compound & symmetry & case & theory & remark & result & measured \\
\hline
rhombohedral F$_6$HgPb & R$\bar{3}$ & - & r2SCAN & - & static dielectric constant 9.0 & - \\
delta-TiCu & P4/mmm & - & OFR2 & - & volume 13.8 Å³ per atom & volume = 14.08 Å³/atom (diffraction) \\
monoclinic MoS$_4$Zr & Pm & - & GFN1-xTB (tight binding) & doubtful: it relaxed to a cell whose proportions differ from the given one's by over 8% & volume 19.4 Å³ per atom & - \\
trigonal CdCl$_6$KSb & P312 & (0001) plane strained biaxially by -2% & HISS+SOC & - & lowest optical phonon at the zone centre (negative if imaginary) 23.80 cm⁻¹ & - \\
tetragonal Ce$_3$Ni$_2$O$_6$ & I4/mmm & - & PET-OMat-S (machine-learned potential) & - & volume 13.2 Å³ per atom & - \\
rhombohedral ordered Mg$_{0.5}$Zn$_{0.5}$S & R3m & at the lattice parameters of MgZnSe$_2$ & PBEsol & without LO-TO splitting & highest zone-center phonon frequency 288 cm⁻¹ & - \\
tetragonal zinc oxide & P4$_2$/mmc & - & PBEsol & doubtful & lowest optical phonon at the zone centre (negative if imaginary) 26.84 cm⁻¹ & - \\
tetragonal GaMoTi$_2$ & P4/mmm & - & PET-OMAD-S (machine-learned potential) & - & shear modulus (Hill average) 54.51 GPa; Young's modulus (Hill average) 144.8 GPa; elastic constant C11 204.6 GPa; elastic constant C12 130.0 GPa; elastic constant C13 99.04 GPa; elastic constant C33 201.8 GPa & - \\
monoclinic PdSc$_5$ & C2/m & - & r2SCAN & - & volume 22.5 Å³ per atom & - \\
rhombohedral magnesium gallium selenide & R$\bar{3}$m & - & rev-vdW-DF2 & - & shear modulus (Hill average) 18.39 GPa; Young's modulus (Hill average) 46.64 GPa; elastic constant C11 81.77 GPa; elastic constant C12 33.61 GPa; elastic constant C13 12.48 GPa & - \\
tetragonal Ag$_2$O$_2$Sr & I4$_1$/amd & - & DSH & - & calculated smallest direct gap 3.361 eV & - \\
orthorhombic NNiSi$_2$SrZn & F222 & - & r2SCAN & - & density 5.021 g/cm³; mean distance to the nearest neighbour 2.109 Å; mean distance from Ni to its 4 nearest neighbours 2.358 Å; mean distance from Zn to its 4 nearest neighbours 2.358 Å & - \\
tetragonal CoPtSi$_4$ & P4/mmm & - & SevenNet-0 (machine-learned potential) & without LO-TO splitting & highest zone-center phonon frequency 381 cm⁻¹ & - \\
monoclinic ClH$_2$S$_2$Y & P2$_1$/m & - & PBEsol & - & mean electron effective mass 0.75 electron masses & - \\
rhombohedral Ga$_3$O$_7$V & R3m & - & PBEsol & - & lowest optical phonon at the zone centre (negative if imaginary) 34.41 cm⁻¹; mean electronic relative permittivity 4.210; long-wavelength refractive index (mean over directions) 2.052; birefringence (extraordinary less ordinary index) 0.002 & - \\
CrFe4Co & F-43m & - & PBEsol & doubtful & net magnetic moment 1.00 μB per atom & - \\
tetragonal ordered HgSe$_{0.4}$Te$_{0.6}$ & I$\bar{4}$m2 & - & PET-OMAD-S (machine-learned potential) & - & volume 32.3 Å³ per atom & - \\
monoclinic Ag$_2$Ga$_2$SSe$_3$ & C2 & under biaxial strain of +1.6% in the (001) plane, other dimensions fixed & r2SCAN & - & energy relative to the unstrained cell 4.969 meV/atom; mean in-plane stress, positive in tension 2.017 GPa & - \\
hexagonal HfN$_2$Ta & P6$_3$/mmc & - & r2SCAN & - & formation energy -1.47 eV per atom & - \\
orthorhombic CuIrRuTi & Pmmm & - & r2SCAN & - & formation energy -0.40 eV per atom & - \\
cubic Cr$_2$Ti & Fd$\bar{3}$m & (001) plane strained biaxially by -3% & HSE06 & - & density of states within about 0.2 eV of the Fermi level 0.342 states/eV per atom; energy relative to the unstrained cell 23.23 meV/atom; mean in-plane stress, positive in tension -10.20 GPa & - \\
monoclinic Bi$_2$SSb$_2$SeTe$_4$ & Cm & - & PBEsol+D3(BJ) & doubtful: the gap is so narrow that the bands may be crossed or inverted & calculated band gap 0.08 eV & - \\
rhombohedral F$_6$HfHg & R$\bar{3}$ & - & r2SCAN & doubtful: it relaxed to a cell whose proportions differ from the given one's by over 8% & elastic constant C13 13.41 GPa; elastic constant C33 37.15 GPa; elastic constant C44 20.44 GPa; Poisson's ratio (Hill average) 0.165; longitudinal speed of sound in a polycrystal 1.937 km/s; transverse speed of sound in a polycrystal 1.227 km/s & - \\
tetragonal Al$_2$GeLi$_2$Si & P$\bar{4}$m2 & - & LDA & - & bulk modulus 66 GPa & - \\
rock-salt HfN & Fm-3m & +5.4% shear strain between [110] and [001] & r2SCAN & without LO-TO splitting & highest zone-center phonon frequency 498 cm⁻¹ & - \\
cubic NiPtV$_6$ & Pm$\bar{3}$ & - & HSE06 & - & density of states within about 0.2 eV of the Fermi level 0.900 states/eV per atom; shear modulus (Hill average) 114.9 GPa; Young's modulus (Hill average) 296.7 GPa; elastic constant C11 446.2 GPa; elastic constant C12 131.6 GPa; elastic constant C44 92.93 GPa & - \\
CuAgIn2S2Se2 & P1 & - & PBEsol & without LO-TO splitting & highest zone-center phonon frequency 302 cm⁻¹ & - \\
Y2SbO2 & I4/mmm & - & r2SCAN & - & resistivity times mean free path, ρλ (along c) 5600 10⁻¹⁶ Ω m² & - \\
orthorhombic Br$_4$Cs$_3$Fr & Cmmm & (010) plane strained biaxially by -2.25% & HSE06 & - & calculated smallest direct gap 5.402 eV & - \\
orthorhombic Cd$_2$HgSTe$_2$ & Imm2 & - & r2SCAN & - & volume 31.9 Å³ per atom & - \\
tetragonal BaN$_2$Ti & I$\bar{4}$2d & - & PBEsol & - & static dielectric constant 22.4 & - \\
tetragonal ordered CdS$_{0.25}$Te$_{0.75}$ & I$\bar{4}$2m & - & r2SCAN & doubtful & mean electronic relative permittivity 7.132; long-wavelength refractive index (mean over directions) 2.671 & - \\